Calculated properties

compound  space group  method  average volume per atom [Å^3/atom]  measured
As1 Ge1 K1 O5  Cmce  r²SCAN  12.2  -
Ca2Fe2O7  Fd-3m  r²SCAN+U  11.1  -
Ag16 Al8 In8 Se31 Te1  P1  HSEsol  25.7  -
Au4 Dy3 Zn2  Amm2  r²SCAN+rVV10  20.3  -
Mg1 Pd2 Tb2  P4/mbm  r²SCAN  22.2  volume = 22.13 Å³/atom (diffraction)
Al3 Au1 Nb2  P6_3/mmc  r²SCAN  16.0  -
Cd1 Se8 Zn7  F-43m  r²SCAN+rVV10  23.2  -
Ge1 Mn3  Cmcm  r²SCAN  15.0  -